| Formula | Space group | Case | Functional | Remark | Ionization energy [eV] | measured |
|---|---|---|---|---|---|---|
| CoP2 (cobalt diphosphide) | P21/c | (010) slab, 11.1 Å thick film | r2SCAN0 | doubtful: the step to a band edge, which was taken from another method's bands, may not hold here | 6.01 | - |
| GeBi2Se2Te2 | R3m | sheet, 1 layer | revTPSS | doubtful | 4.70 | - |
| (11-20)-oriented CuPt-type GaInAs2 surface | - | 6.3 Å thick film | DFT (LDA) | - | 5.16 | - |
| SrH2 | - | (001) film, about 14 Å thick | DFT-PBEsol | - | 4.18 | - |
| (11-20)-oriented AlGaNAs surface | P3m1 | 3.6 Å thick film | DFT-PBEsol | - | 5.44 | - |
| HfSSe | - | two-dimensional crystal | DFT-PBE | - | 5.82 | - |
| In2SeS | R3m | two-dimensional crystal, thickness 1 layer | r2SCAN+D3(BJ) | doubtful | 6.56 | - |
| rhombohedral LaOF | R-3m | (0001) surface, 20.1 Å film | PBEsol+D3(BJ) | - | 5.62 | - |
| (11-20)-oriented AlGaInN3 surface | P3m1 | 8.2 Å thick film | DFT-PBE | - | 5.19 | - |
| (11-20)-oriented Si2CGe surface | P3m1 | 8.5 Å thick film | DFT (r2SCAN) | - | 4.58 | - |
| (11-20)-oriented Al3GaSb4 surface | R3m | 4.4 Å thick film | DFT-PBE | - | 5.05 | - |
| BiSbTe3 | R3m | two-dimensional crystal, 3 monolayers | hybrid DFT (HSE06) | doubtful | 4.84 | - |
| (010)-oriented Sn2Ge3Se2Te3 surface | Cm | 4.2 Å thick film | DFT-PBE | - | 4.35 | - |
| (11-20)-oriented Pb2SSe surface | R-3m | 4.3 Å thick film | rev-vdW-DF2 | - | 4.80 | - |
| stishovite (silicon(IV) oxide) | P42/mnm | (001) slab, 6.7 Å thick film | PW91 | - | 6.89 | SiO2 (amorphous): ionisation energy 9.4 eV |
| W2Se3S | Cm | two-dimensional crystal, thickness 1 layer | DFT (LDA) | - | 5.58 | - |
| (11-20)-oriented SnPb2Se3 surface | P-3m1 | 8.6 Å thick film | DFT (r2SCAN) | - | 4.53 | - |
| wurtzite ZnTe | P63mc | (10-10) surface, 14.8 Å film | DFT-PBEsol | - | 5.14 | ZnTe (F-43m): ionisation energy 5.79 eV |
| Sn3Si | P3m1 | (11-20) surface, 8.8 Å film, hydrogen-capped | DFT-PBE | - | 4.77 | - |
| (100)-oriented HgGeSe2 surface | Pmn21 | 7.8 Å thick film | PW91 | - | 5.45 | - |
| (11-20)-oriented Al2GaP3 surface | P3m1 | 3.9 Å thick film | DFT-PBE | - | 5.89 | - |
| (010)-oriented SnSiO4 surface | Cmmm | 13.0 Å thick film | HSE06@PBE | - | 8.61 | - |
| (010)-oriented monoclinic caustic soda surface | - | 5.1 Å thick film | DFT-PBEsol | - | 4.23 | - |
| (11-20)-oriented TaNaN2 surface | R-3m | 9.3 Å thick film | revTPSS | - | 3.77 | - |
| reidite (ZrSiO4) | I41/a | (001) surface, 5.3 Å film | DFT (LDA) | - | 7.68 | - |
| Sb3InGa2Se6Te3 | - | two-dimensional crystal | hybrid DFT (HSE06) | doubtful | 4.75 | - |
| (010)-oriented ZnHgCd3Te5 surface | Cm | 9.1 Å thick film | DFT-PBE | - | 5.13 | - |
| 3R-tungsten(IV) sulfide | - | two-dimensional crystal, 2 monolayers | HSE06@PBE | doubtful | 5.40 | WS2 (R3m): ionisation energy 5.74 eV (film, 1 layer) |
| GeSe2 (germanium(IV) selenide) | I-42d | (110) slab, 10.7 Å thick film | DFT (LDA) | - | 6.09 | - |
| monoclinic indium(II) selenide | - | two-dimensional crystal, 4 monolayers | PBE+D3(BJ) | - | 5.43 | - |
| AlGa5Se3S3 | - | neutral Se-on-Ga antisite (next to 1 Al, 2 S and 1 Se) in a sheet, 36-atom cell | DFT-PBE | doubtful | 5.61 | - |
| (11-20)-oriented Al2Ga3P5 surface | R3m | 7.8 Å thick film | DFT (r2SCAN) | - | 5.81 | - |